* cubic SrLaAuGa (space group F-43m, No. 216): LDA formation energy from the elements -0.58 eV atom⁻¹
* HfPdIn2 (space group P4/mmm): rev-vdW-DF2 average DOS within approximately ±0.2 eV of the Fermi level 0.376 states/eV per atom, Fermi velocity averaged over the Fermi surface 6.232 10⁵ m/s, isotropic shear modulus μ (Hill approximation) 42.96 GPa, modulus of elasticity (Hill average) 114.1 GPa, elastic constant C11 156.1 GPa, elastic constant C12 78.73 GPa
* monoclinic Al₃GaS₄Te₂ (space group Cm, No. 8): r2SCAN (remark: without LO-TO splitting) maximum zone-center phonon frequency (no LO-TO splitting) 484 1/cm
* A15 Ta₃Au, (001)-plane biaxial strain: -0.5%: EAM (force field) average volume per atom 18.8 Å^3/atom; vs measured: unstrained Ta3Au (Pm-3n): volume = 17.78 Å³/atom (diffraction)
* tetragonal LaAu₂Ga₂ (space group I4/mmm, No. 139): r2SCAN average DOS within approximately ±0.2 eV of the Fermi level 0.497 states/eV per atom
* AgAlSSe (space group Pm): rVV10 (remark: without LO-TO splitting) maximum zone-center phonon frequency (no LO-TO splitting) 451 1/cm
* L12 Pt₃Sn (space group Pm-3m, No. 221): HSE06 average DOS within approximately ±0.2 eV of the Fermi level 0.219 states/eV per atom, Fermi velocity averaged over the Fermi surface 3.881 10⁵ m/s
* cubic Pd₂Al₃Sn (space group Pn-3m, No. 224): PBEsol v_t (polycrystal) 2.534 km s⁻¹, θ_D^el 322.3 K
* cubic Co₄FeRu₃ (space group Im-3m, No. 229): SevenNet-l3i5 (machine-learned potential) (remark: doubtful: the cell is unstable against strain in DFT) isotropic shear modulus μ (Hill approximation) 55.90 GPa, modulus of elasticity (Hill average) 156.8 GPa, elastic constant C11 274.9 GPa, elastic constant C12 265.1 GPa, elastic constant C44 163.3 GPa, Poisson's ratio (Voigt–Reuss–Hill average) 0.403
* Ti2Pt2GaSb (space group I-42d): PET-OMat-S (machine-learned potential) formation energy from the elements -0.84 eV atom⁻¹
* hexagonal SrCdOSe (space group P6₃mc, No. 186): PBEsol+D3 average volume per atom 22.3 Å^3/atom
* monoclinic BaSrAg₂S₂Se (space group Cm, No. 8): SCAN calculated direct gap E_g,dir 1.349 eV